{"compound": "A15 Mo3Pt", "space_group": "Pm-3n", "method": "r2SCAN meta-GGA", "volume [Å³/atom]": 15, "measured": "volume = 15.50 Å³/atom (diffraction)"}
{"compound": "Pu-Ni compound Pu2Ni", "space_group": "P-62m", "method": "PET-OMat-S (machine-learned potential)", "remark": "not the ground state", "elastic constant C44 [GPa]": 11.04, "Poisson's ratio (Hill average)": 0.436, "longitudinal speed of sound in a polycrystal [km/s]": 2.156, "transverse speed of sound in a polycrystal [km/s]": 0.724, "elastic Debye temperature [K]": 88.42}
{"compound": "rubidium silver ruthenium chloride (RbAgRuCl6)", "space_group": "P312", "method": "DFT (PBEsol)", "formation energy [eV/atom]": -0.9}
{"compound": "ScGa3Al3Sb7", "space_group": "R3m", "method": "DFT (PBEsol)", "volume [Å³/atom]": 30}